Simulation summary

When the neutral As vacancy (V(As)) in orthorhombic InAs (indium arsenide) [Imm2, orthorhombic] (+2.25% biaxial (110) strain, 32-atom supercell, As-rich conditions) is calculated with DFT (r2SCAN) (remark: doubtful: it includes the strain energy of another functional's geometry), the E_form is 2.94 eV.
We ran DFT (r2SCAN) on Mo3GeSi5 [Fmm2] and found that its length of lattice vector a is 4.557 Å, its cell length b is 13.67 Å and its c is 7.878 Å.
We ran DFT (PBE) on orthorhombic Ba2TeS5 [Cmm2, orthorhombic] and found that its highest Γ-point phonon frequency of the simulation cell is 411.3 cm-1.
When orthorhombic Al2In2AsSb3 [Cmm2, orthorhombic] is calculated with DFT (PBEsol), the ΔEf is -0.12 eV per atom.
We ran DFT-LDA on the (100) orthorhombic WMoN2 surface [Pnnm, orthorhombic] (d_slab = 7.3 Å) and found that its γ_surf is 2.53 J/m^2.
We ran PET-OMAD-S (machine-learned potential) on an isolated sheet of SnZrS2Se2 and found that its highest Γ-point phonon frequency of the simulation cell is 315.3 cm-1.
We ran DFT (PBE) on orthorhombic CoNiGeSi [Pmc2_1, orthorhombic] and found that its N(E) within ~0.2 eV of EF is 0.347 states/eV per atom.
We ran r2SCAN+D4 on Se substituting for Cl (Se(Cl)) in triclinic SiPCl [P1, triclinic] (substitution level 1/10) (remark: doubtful: it includes the strain energy of another functional's geometry) and found that its energy of substitution is 1.05 eV.
When the (010) surface of BaZrFe4P4 [C2/m] (5.7 Å film) is calculated with DFT (PBEsol) (remark: doubtful), the N(E) within ~0.2 eV of EF is 0.919 states/eV per atom.
When the (10-10) rhombohedral NiAg surface [R-3m, rhombohedral] (d_slab = 5.4 Å) is calculated with DFT (PBEsol), the mean NN distance is 2.481 Å, the slab thickness between the outermost nuclei is 4.805 Å and the shortest interatomic contact is 2.334 Å.
We ran DFT (PBE) on the (11-20) rhombohedral SnPbSTe surface [R3m, rhombohedral] (d_slab = 11.0 Å) and found that its electron affinity is 3.92 eV.
When a (100)-oriented surface of umangite (Cu3Se2) (d_slab = 12.8 Å) is calculated with DFT (PBE), the γ_surf is 0.88 J/m^2.
We ran revTPSS on a sheet of alpha-PtO2 [P-3m1] (1 layer) and found that its calculated band gap is 1.88 eV. In the lab, PtO2 (P-3m1) shows a band gap of 1.3 eV (film, optical).
We ran r2SCAN+D3(BJ)-ATM on a (110)-oriented surface of cubic diamond (carbon) (d_slab = 13.8 Å, hydrogen termination) and found that its calculated band gap is 2.40 eV. Experimentally, C (diamond, Fd-3m) has a band gap of 5.47 eV (undoped).
When the (0001) hcp iridium surface (d_slab = 6.7 Å) is calculated with MEAM (force field), the γ_surf is 2.75 J/m^2.
We ran DFT (PBE) on rhombohedral SrMgSeTe [R3m, rhombohedral] and found that its mean atomic volume is 28.8 Å3/atom.